Computed values

beta-B3Si, tin on the silicon site (site 2 of 2), 1 in every 8 substituted | HSE06 | unit-cell parameter a: 8.438 Å | cell length b: 12.71 Å | length of lattice vector c: 6.186 Å | avg. dopant–NN distance (2 neighbors): 2.170 Å | lattice volume change on a per-atom basis: 2.516 %
Cu2ZnSnSe4 [I-42m] | optPBE-vdW | calculated largest energy gap near the Fermi level: 0.618 eV | calculated energy of the lowest unoccupied state relative to the highest occupied state: 0.000 eV [lab value: Cu2ZnSnSe4 (tetragonal (kesterite or stannite), I-4): band gap 0.93 eV (300 K, spectroscopic ellipsometry)]
SrFeN2 [P21/c] | PET-OMat-S (machine-learned potential) | ΔHf: -0.56 eV per atom
SZO [Pnma, No. 62], silver on the zirconium site, 1 in every 8 substituted | PBEsol (remark: doubtful) | total spin moment ms of the cell: 0.111 μ_B | maximum local spin moment: 0.039 μ_B
Pd8Ge [I4/mmm, No. 139], neutral vacancy on the palladium sublattice (next to 2 Ge and 10 Pd), calculated in a cell of 27 atoms | HSE12s | density of states within about 0.4 eV of the Fermi energy: 0.708 states/eV per atom
Hf3Zr3Ti2N8 [Cm, No. 8], neutral vacancy on the zirconium sublattice (site 2 of 3), calculated in a cell of 48 atoms | r2SCAN | mean outward NN displacement Δr around the defect: 0.072 Å | largest atomic shift in the host crystal: 0.140 Å
BiSb3Te6 [P21/m, No. 11], (010) face, slab thickness = 4.3 Å | PBEsol | electron affinity χ: 4.06 eV
Rh3Al2Pt22 [Fmm2, No. 42], middle dopant–dopant configuration | optPBE-vdW (remark: doubtful: it includes the strain energy of another functional's geometry) | pair interaction energy (negative = attractive): 0.046 eV
Nb3S [C2, No. 5] | N12 | density of states within about 0.4 eV of the Fermi energy: 0.660 states/eV per atom
CsCl-type VRu, sodium on the vanadium site, 1 in every 16 substituted | r2SCAN | density of states within about 0.4 eV of the Fermi energy: 1.253 states/eV per atom
ordered InP0.25As0.75 [Pmn21, No. 31], (110) face, slab thickness = 8.3 Å | HISS | valence band maximum below the vacuum level: 5.39 eV
Sb2SSeI2 [Pm, No. 6], 2D sheet, 1-layer | HSE06+D3(BJ) | calculated smallest direct gap: 2.257 eV | hole effective mass mh* harmonically averaged over directions: 0.813 m₀
Sc2HfIr2 [P-3m1], neutral B interstitial, 45-atom cell | r2SCAN | density of states within about 0.4 eV of the Fermi energy: 0.563 states/eV per atom
Zr2Pd2InBi [I-42d, No. 122] | LAK (remark: doubtful: it includes the strain energy of another functional's geometry) | ΔHf: -0.51 eV per atom
ordered W0.75Mo0.25 [C2/m, No. 12], lead on the molybdenum site, 1 in every 8 substituted | r2SCAN+SOC (remark: doubtful: it includes the strain energy of another functional's geometry) | substitution energy: 2.86 eV
Ti2NbCo3 [Imma] | PBEsol | cell volume per atom: 12.9 Å³/atom
Ca2RhNiGe2 [P-4m2, No. 115], neutral vacancy on the nickel sublattice, relative to the pure elements, supercell of 24 atoms | HSE06 (remark: doubtful: it includes the strain energy of another functional's geometry) | defect formation energy: 0.73 eV
AgAu3C4N4S4 [P1, No. 1] | PBEsol | cell volume per atom: 18.8 Å³/atom
TiCuAl4 [I4/mmm, No. 139], neutral nitrogen in an interstitial position, relative to the pure elements, supercell of 24 atoms | PBEsol | defect formation energy: -2.27 eV
Ta3MoAsP3 [Amm2], neutral Ta vacancy (next to 2 As and 4 P), 24-atom cell, from the pure elements | PBEsol | defect formation energy: 3.72 eV
tetragonal spinel nickel chromite, platinum on the nickel site, 1 in every 4 substituted | PBEsol (remark: doubtful) | unit-cell parameter a: 5.871 Å | length of lattice vector c: 8.282 Å | lattice volume change on a per-atom basis: 3.154 %
Ni7Al [Fm-3m], Zn substituting for Al, 1 in 4 | r2SCAN+rVV10 | substitution energy: 1.07 eV
magnesium nitride [Ia-3, No. 206], molybdenum on the magnesium site, 1 in every 24 substituted | HSE06 | calculated largest energy gap near the Fermi level: 0.975 eV | calculated energy of the lowest unoccupied state relative to the highest occupied state: 0.499 eV | total spin moment ms of the cell: 4 μ_B | maximum local spin moment: 1.779 μ_B [lab value: undoped Mg3N2 (Ia-3): band gap 2.8 eV]
Mo2SSeTe2 [C2/m] | r2SCAN+D3(BJ) (remark: doubtful) | average electron effective mass: 0.68 m₀
TiZn [P4/mmm], Ta substituting for Ti, 1 in 16 | r2SCAN | unit-cell parameter a: 2.839 Å | length of lattice vector c: 3.777 Å | avg. dopant–NN distance (12 neighbors): 2.791 Å | lattice volume change on a per-atom basis: 0.114 %
In2GaAs3 [Cmc21, No. 36], (100) face, slab thickness = 4.1 Å | rev-vdW-DF2 | valence band maximum below the vacuum level: 5.29 eV
BaGa2Ge2 [I4/mmm, No. 139], (100) face, slab thickness = 13.4 Å | r2SCAN | calculated bandgap energy: 0.00 eV
Ru2IrCo [P-6m2, No. 187], (11-20) face, slab thickness = 4.0 Å | PBEsol | calculated bandgap energy: 0.00 eV
Ca3Mg7Zn2 [R-3m, No. 166], silver on the zinc site, 1 in every 8 substituted | r2SCAN+SOC | density of states within about 0.4 eV of the Fermi energy: 0.548 states/eV per atom
HfZrTa2Si2 [I4mm, No. 107], (100) face, slab thickness = 7.6 Å | rev-vdW-DF2 (remark: doubtful: it includes the strain energy of another functional's geometry) | specific surface energy: 2.68 J/m^2
TaNbMo2S8 [Pmm2], neutral Mo vacancy (site 1 of 2), 24-atom cell, from the pure elements | rVV10 | defect formation energy: 5.96 eV
orthorhombic copper germanate [Pmma, No. 51] | rVV10+SOC (remark: not the ground state) | net spin moment: 0.20 μB per atom